| Compound | Space group | Functional | Energy of formation [eV per atom] | measured |
|---|---|---|---|---|
| Ir₅La₂Si₄ | Fmmm | r²SCAN | -1.0 | - |
| CrF₄H₄N | P4₂/mbc | r2SCAN+U+rVV10 | -1.8 | - |
| (NO2)PF6 | Cmmm | r2SCAN+rVV10 | -2.0 | - |
| Hf2Ir5Ga | Pbam | r²SCAN | -0.9 | - |
| MgNi2Ga | Fm-3m | r²SCAN | -0.3 | - |
| BaRh2Zn | Pmmn | r²SCAN | -0.3 | - |
| CaIn₄Mg₁₅ | P4/mmm | r²SCAN | -0.1 | - |
| Cl₈KNpTl₂ | P2/m | r2SCAN+rVV10 | -1.7 | - |
| Ag₄Pd₃ | C2/m | r²SCAN | 0.0 | - |
| CeIr₂Si₂ | I4/mmm | r²SCAN | -1.1 | - |
| Ga₄Nb₃Zr₂ | P2₁/c | r²SCAN | -0.6 | - |
| C₈H₁₆O₆S₄Sn | C2/c | r2SCAN+rVV10 | -0.5 | - |
| La2GdMg3Pt2Au | Amm2 | r²SCAN | -0.9 | - |
| Mg₃O₁₂Si₄ | Cc | r2SCAN+rVV10 | -2.8 | - |
| ordered MnSb₀.₅As₀.₅ | P-6m2 | r²SCAN | -0.3 | - |
| CuMoPt₂ | Pmmm | r²SCAN | -0.2 | - |
| Au₂NbPd₄ | P1 | r²SCAN | -0.3 | - |
| MgPt₃ | Cmmm | r²SCAN | -0.6 | MgPt3 (Pm-3m): formation enthalpy -178 kJ/mol, or -0.4612 eV/atom (powder, 298 K, solution calorimetry in tin) |
| CaPtZnGa2 | Imm2 | r²SCAN | -0.7 | - |
| Fe₁₀HfY | Pmmm | r²SCAN | 0.0 | - |
| LaPPd | P6₃/mmc | r²SCAN | -1.4 | - |
| Rb5H3Cl2 | C2/m | r2SCAN+rVV10 | -1.1 | - |
| C₄₀H₂₄N₆O₈Zn₂ | P-1 | r2SCAN+rVV10 | -0.2 | - |
| BaCuFeGdO₅ | P4mm | r2SCAN+U | -2.5 | - |